Simulation summary

Compound  Symmetry  Theory  Mean atomic volume [Å3/atom]  experiment
3C-SiC  -  LDA  10.2  volume 10.35 Å³/atom (diffraction)
Fe3Mn  No. 166  PET-OMat-S (machine-learned potential)  11.2  -